DFT results

Compound; Space group; System; Theory; Theoretical band gap [eV]; expt.
powellite (calcium molybdenum oxide); -; -; AM05; 3.42; band gap 3.87 eV (powder, optical band gap)
alpha-bismuth trioxide; -; on the r2SCAN structure; QSGW; 4.40; band gap 2.8 eV (α, monoclinic)
cubic rubidium calcium trifluoride; -; -; revTPSS; 6.79; band gap 10.9 eV
trigonal calcium diiodide; P-3m1, No. 164; -; r2SCANh; 4.81; band gap 6.0 eV
δ-NaAsSe2; -; on the r2SCAN+rVV10 structure; G₀W₀@r2SCAN; 2.02; NaAsSe2 (Pc): band gap 1.75 eV (powder, optical absorption edge)
Ba5Nb4O15; P-3m1; on the r2SCAN structure; DD-r2SCANH with spin-orbit coupling; 4.90; band gap 3.85 eV (layered perovskite)
monoclinic Li6Rb5B11O22; C2, No. 5; on the r2SCAN structure; CAM-B3LYP; 9.15; -
chalcopyrite AGS; I-42d, No. 122; -; HSE06; 2.23; band gap 2.64 eV (chalcopyrite)